formula	symmetry	system	method	remark	result	expt.
CuZnGa2	#63	-	optB88-vdW	doubtful: it includes the strain energy of another functional's geometry	formation energy per atom 0.03 eV per atom	-
Hf6InBi	#200	on the lattice of Ti6InBi	HSE12s	-	calculated band-gap energy 0.00 eV	-
Ag2HgGeSOTe2	P1	-	optPBE-vdW	-	mean atomic volume 25.1 Å^3/atom	-
La4SnSe3	I4/mmm	-	PET-OMat-S (machine-learned potential)	-	shear modulus (VRH average) 29.65 GPa; E_VRH 76.42 GPa; elastic stiffness constant C11 143.7 GPa; elastic stiffness constant C12 17.29 GPa; elastic stiffness constant C13 17.79 GPa; elastic stiffness constant C33 149.7 GPa	-
C22H18Cl2N2Pd	#2	at 4 GPa	rVV10	-	lowest optical-branch frequency at the BZ center (negative for an imaginary mode) 67.86 cm^-1	-
AgCu	#123	-	PET-OMAD-S (machine-learned potential)	without LO-TO splitting	top zone-centre optical mode 209 cm^-1	-
HgCdSTe	R3m	-2% biaxial strain in the (0001) plane	GGA-PBEsol	without LO-TO splitting	top zone-centre optical mode 261 cm^-1	-
TiMn2Ga5	#139	-	TASK	-	net magnetization 0.81 Bohr magnetons per atom	-
Cs2InSb	P21/m	-0.5% uniaxial strain along [010]	RS-DDH	-	calculated band-gap energy 0.95 eV	-
Ti5Cd3	#65	-	PET-MAD-S 1.6 (machine-learned potential)	-	bulk elastic modulus 101 GPa	-
Sr2HfTiSe6	P4mm	at 1 GPa	HSE	-	DOS near EF (about ±0.2 eV) 0.069 states/eV per atom	-
VZr2NbO8	Cmm2	-	GGA-PBEsol	-	formation energy per atom -3.01 eV per atom	-
ScCuAl4Ge2	#166	+2.4% shear strain between [0001] and [11-20]	vdW-DF2	-	DOS near EF (about ±0.2 eV) 0.210 states/eV per atom	-
RuIn3	P42/mnm	+1% biaxial strain in the (110) plane	HSE	-	unit-cell edge length a 7.021 Å; c 7.338 Å; mass density 8.183 g/cm^3; avg. NN distance rNN 2.674 Å; shortest Ru–X distance (X in the first shell) 2.637 Å; longest Ru–neighbour distance in the first coordination sphere 3.114 Å	unstrained RuIn3 (P42/mnm): a = 6.995, c = 7.236 Å (powder X-ray diffraction)
CaO (calcium oxide)	#186	-	r²SCAN	-	mean atomic volume 17.8 Å^3/atom	CaO (Fm-3m): volume 13.92 Å³/atom (298 K, diffraction)
W2MoAl7Co	#8	-	r²SCAN	-	bulk elastic modulus 169 GPa	-